Computed values

| crystal | space group | functional | result | expt. |
|---|---|---|---|---|
| SrTi(PO4)2 | C2/c | r²SCAN | volume 13.0 A^3/atom | volume 12.90 Å³/atom (293 K, diffraction) |
| Fe2O(SO4)2·7H2O | P-1 | r2SCAN+U+rVV10 | hole eff. mass (19° from c) 7.7 mₑ; hole effective mass at 21° from the normal to the bc plane 9.6 mₑ; effective mass of holes at 10° to the ac-plane normal 16 mₑ | - |